Simulation summary

We ran r2SCAN+U shifted to the HSE06 gap on MoFeSr$_{3}$O$_{7}$ [I4mm] and found that its static refractive index n(0) is 2.22, its optical permittivity ε$_{opt}$ is 4.95, its index of refraction at 589 nm is 2.40, its long-wavelength Δn is 0.066, its Δn(589 nm) is 0.091 and its E$_{onset}$ (direct absorption, α = 1/μm) is 2.27 eV. We ran r2SCAN shifted to the HSE06 gap on A-type dysprosium oxide and found that its static refractive index n(0) is 1.99, its optical permittivity ε$_{opt}$ is 3.97, its index of refraction at 589 nm is 2.02, its long-wavelength Δn is 0.038, its Δn(589 nm) is 0.038 and its Abbe number V$_{d}$ is 45. Experiment gives Dy2O3 (Ia-3) an electronic permittivity of 3.42 (optical region, evaporated thin film). Experiment gives Dy2O3 (cubic, Ia-3) a refractive index of 1.9757 (single crystal, at 589 nm, 298 K). We ran r2SCAN shifted to the HSE06 gap on SrAg2TiS4 [I222] and found that its static refractive index n(0) is 2.72, its optical permittivity ε$_{opt}$ is 7.41, its index of refraction at 589 nm is 2.94, its long-wavelength Δn is 0.026, its Δn(589 nm) is 0.550 and its E$_{onset}$ (direct absorption, α = 1/μm) is 1.03 eV. We ran r2SCAN shifted to the HSE06 gap on MnRbIO$_{6}$ [P312] and found that its static refractive index n(0) is 1.88, its optical permittivity ε$_{opt}$ is 3.52, its index of refraction at 589 nm is 1.93, its long-wavelength Δn is 0.158, its Δn(589 nm) is 0.183 and its Abbe number V$_{d}$ is 24. We ran r2SCAN shifted to the HSE06 gap on cadmium oxide [Fm$\bar{3}$m] and found that its static refractive index n(0) is 2.28, its optical permittivity ε$_{opt}$ is 5.19, its index of refraction at 589 nm is 2.50, its E$_{onset}$ (direct absorption, α = 1/μm) is 2.27 eV, its calculated absorption threshold measured from the band-gap energy is 1.37 eV and its E$_{onset}$ (direct absorption, α = 10/μm) is 2.83 eV. In the lab, it shows a refractive index of 2.49 (NaCl type, average over various wavelengths) and an electronic permittivity of 5.4. We ran r2SCAN+U+rVV10 shifted to the HSE06 gap on MnSrCs$_{2}$Br$_{6}$ [P$\bar{3}$m1] and found that its static refractive index n(0) is 1.75, its optical permittivity ε$_{opt}$ is 3.07, its index of refraction at 589 nm is 1.78, its long-wavelength Δn is 0.018, its Δn(589 nm) is 0.020 and its Abbe number V$_{d}$ is 33. We ran r2SCAN+rVV10 shifted to the HSE06 gap on Sr2(CN2)I2 [C2/m] and found that its static refractive index n(0) is 1.88, its optical permittivity ε$_{opt}$ is 3.54, its index of refraction at 589 nm is 1.93, its long-wavelength Δn is 0.209, its Δn(589 nm) is 0.228 and its Abbe number V$_{d}$ is 28. We ran r2SCAN+rVV10 shifted to the HSE06 gap on C$_{10}$H$_{12}$N$_{4}$OS [P$\bar{1}$] and found that its static refractive index n(0) is 1.80, its optical permittivity ε$_{opt}$ is 3.24, its index of refraction at 589 nm is 1.84, its long-wavelength Δn is 0.415, its Δn(589 nm) is 0.467 and its Abbe number V$_{d}$ is 24. We ran r2SCAN shifted to the HSE06 gap on half-Heusler titanium nickel tin and found that its static refractive index n(0) is 4.53, its optical permittivity ε$_{opt}$ is 20.5, its index of refraction at 589 nm is 5.02, its E$_{onset}$ (direct absorption, α = 1/μm) is 1.59 eV, its calculated absorption threshold measured from the band-gap energy is 0.99 eV and its E$_{onset}$ (direct absorption, α = 10/μm) is 1.59 eV. We ran r2SCAN+rVV10 shifted to the HSE06 gap on Tl$_{3}$SbS$_{4}$ [P$\bar{1}$] and found that its static refractive index n(0) is 2.75, its optical permittivity ε$_{opt}$ is 7.56, its index of refraction at 589 nm is 3.10, its long-wavelength Δn is 0.061, its Δn(589 nm) is 0.151 and its E$_{onset}$ (direct absorption, α = 1/μm) is 2.28 eV. We ran r2SCAN shifted to the HSE06 gap on YbBiO4 [P2/c] and found that its static refractive index n(0) is 2.38, its optical permittivity ε$_{opt}$ is 5.64, its index of refraction at 589 nm is 2.77, its long-wavelength Δn is 0.151, its Δn(589 nm) is 0.225 and its E$_{onset}$ (direct absorption, α = 1/μm) is 2.02 eV. When Nd$_{3}$Si$_{2}$S$_{8}$I [C2/c] is calculated with r2SCAN shifted to the HSE06 gap, the static refractive index n(0) is 2.42, the optical permittivity ε$_{opt}$ is 5.85, the index of refraction at 589 nm is 2.54, the long-wavelength Δn is 0.017, the Δn(589 nm) is 0.022 and the Abbe number V$_{d}$ is 16. We ran r2SCAN+rVV10 shifted to the HSE06 gap on Zr$_{2}$Ba$_{3}$S$_{7}$ [Cmmm] and found that its static refractive index n(0) is 2.69, its optical permittivity ε$_{opt}$ is 7.23, its index of refraction at 589 nm is 3.24, its long-wavelength Δn is 0.079, its Δn(589 nm) is 0.057 and its E$_{onset}$ (direct absorption, α = 1/μm) is 2.08 eV. We ran r2SCAN+U shifted to the HSE06 gap on Li4GdUO6 [C2] and found that its static refractive index n(0) is 1.92, its optical permittivity ε$_{opt}$ is 3.69, its index of refraction at 589 nm is 1.96, its long-wavelength Δn is 0.104, its Δn(589 nm) is 0.113 and its Abbe number V$_{d}$ is 35. When MnK$_{2}$Se$_{2}$S [P$\bar{1}$] is calculated with r2SCAN+rVV10 shifted to the HSE06 gap, the static refractive index n(0) is 2.73, the optical permittivity ε$_{opt}$ is 7.46, the index of refraction at 589 nm is 2.44, the long-wavelength Δn is 0.741, the Δn(589 nm) is 1.290 and the E$_{onset}$ (direct absorption, α = 1/μm) is 0.97 eV. We ran r2SCAN shifted to the HSE06 gap on YGd$_{3}$O$_{6}$ [R$\bar{3}$] and found that its static refractive index n(0) is 1.94, its optical permittivity ε$_{opt}$ is 3.75, its index of refraction at 589 nm is 1.97, its long-wavelength Δn is 0.001, its Δn(589 nm) is 0.001 and its Abbe number V$_{d}$ is 42.